Simulation summary

BaGa2GeO6 (R3), R3-type order, 33% pairs of dissimilar atoms
functional: HSE06
density: 5.175 g/cm³
mean distance to the nearest neighbour: 1.974 Å
lattice constant a: 5.059 Å
lattice constant c: 38.69 Å

TiNbO4 (I-4m2), shear strain of +6.75% between the [100] and [001] directions
functional: r2SCAN
calculated band gap: 0.00 eV

Sc6ZrTiO2 (Cm)
functional: MACE-MPA-0 (machine-learned potential)
bulk modulus: 92 GPa

Sr2MnReO6 (Fm-3m)
functional: optB86b-vdW+U
remark: doubtful
calculated band gap: 0.00 eV

CaFe3O4 (Pm-3m), moments aligned in the same direction
functional: LDA
volume: 10.1 Å³ per atom

hcp Pt (P63/mmc)
functional: r2SCAN
remark: doubtful
mean Fermi velocity: 3.856 10⁵ m/s

ζ′-Au5Sn
functional: PET-OMat-S (machine-learned potential)
volume: 18.9 Å³ per atom
expt.: volume 17.88 Å³/atom (diffraction)

ZrCoSi (P63mc)
functional: TASK
density of states within about 0.2 eV of the Fermi level: 0.690 states/eV per atom

TiFe2Sn (P4/mmm)
functional: rVV10
volume: 14.1 Å³ per atom
expt.: TiFe2Sn (Fm-3m): volume 14.01 Å³/atom (diffraction)

Sr4PbS5 (I4/mmm)
functional: LDA
mean electron mass: 0.20 electron masses

LuCoC2 (P4/nmm)
functional: PET-OMat-S (machine-learned potential)
volume: 10.9 Å³ per atom

LaMn2Ge2N (Cmmm)
functional: r2SCAN-L
net moment: 0.00 μB per atom

InGaAl4Bi4P2 (Cm)
functional: MACE-MPA-0+D3(BJ) (machine-learned potential)
shear modulus (Hill average): 17.07 GPa
Young's modulus (Hill average): 46.61 GPa
Poisson's ratio (Hill average): 0.365
longitudinal speed of sound in a polycrystal: 3.720 km/s
transverse speed of sound in a polycrystal: 1.715 km/s
elastic Debye temperature: 188.6 K

Sc5CoGa4 (P4/mmm)
functional: MS-PBEl
net moment: 0.07 μB per atom

TiFe2Al (P4/mmm), -2.25% biaxial strain in (100), no Poisson relaxation
functional: vdW-DF2
lowest optical phonon at the zone centre (negative if imaginary): 192.5 cm⁻¹

R-niobium pentoxide, (010) biaxial strain, ε = -1%
functional: MACE-MPA-0+D3(BJ) (machine-learned potential)
energy relative to the unstrained cell: 2.220 meV/atom
mean in-plane stress, positive in tension: -2.488 GPa

RuRh2Al3 (P4/mmm), on the lattice of RuRh2Ga3
functional: r2SCAN
density of states within about 0.2 eV of the Fermi level: 0.271 states/eV per atom

Ga5AlN4P2 (R3)
functional: RPA@r2SCAN
energy of formation: -0.49 eV per atom

silver aluminum selenide (P-4m2), (001) biaxial strain, ε = -3%
functional: HSE06
strain normal to the (001) plane: 3.371 %

MnP-type molybdenum monoarsenide
functional: rMS-RPBEl
density of states within about 0.2 eV of the Fermi level: 0.543 states/eV per atom

zinc selenide (I4/mmm)
functional: HSE06
remark: doubtful
calculated smallest direct gap: 2.052 eV
expt.: ZnSe (F-43m): band gap 2.8 eV (0 K)

VMo5Sn2 (P-4m2)
functional: TM
volume: 16.2 Å³ per atom

Hf2CrZn (P4/mmm)
functional: r2SCAN
bulk modulus: 130 GPa

cerium fluorosulfide (P4/nmm)
functional: r2SCAN+SOC
net moment: 0.32 μB per atom

C4H10N4O2 (P21/c), +5.4% shear strain between [010] and [001]
functional: rVV10
remark: doubtful
mean electron mass: 2.90 electron masses

C16H2Br2F10N4 (P-1), external pressure of 2 GPa
functional: LDA
remark: doubtful
hole mass (harmonic mean over directions): 2.365 m_e

Fe4Co3 (I4/mmm), external pressure of 4 GPa
functional: PBEsol
volume: 10.8 Å³ per atom

Ti4PtS10 (C2/m)
functional: r2SCAN+rVV10
lattice constant a: 29.26 Å
lattice constant b: 3.450 Å
lattice constant c: 5.732 Å
density: 4.059 g/cm³
mean distance to the nearest neighbour: 2.409 Å
β of the conventional cell: 90.59 °

Li2Ba2BiSb (Imma), +2% biaxial strain in the (001) plane
functional: MACE-MPA-0 (machine-learned potential)
volume: 32.8 Å³ per atom

HfTi3Bi2P2 (P3m1)
functional: SCAN+rVV10
density of states within about 0.2 eV of the Fermi level: 0.328 states/eV per atom

Cs2H4AsPO8 (C2)
functional: r2SCAN
mean electron mass: 0.56 electron masses

Pb3Zn4Te7 (Cm)
functional: r2SCAN+SOC
remark: doubtful: it includes the strain energy of another functional's geometry
energy of formation: -0.37 eV per atom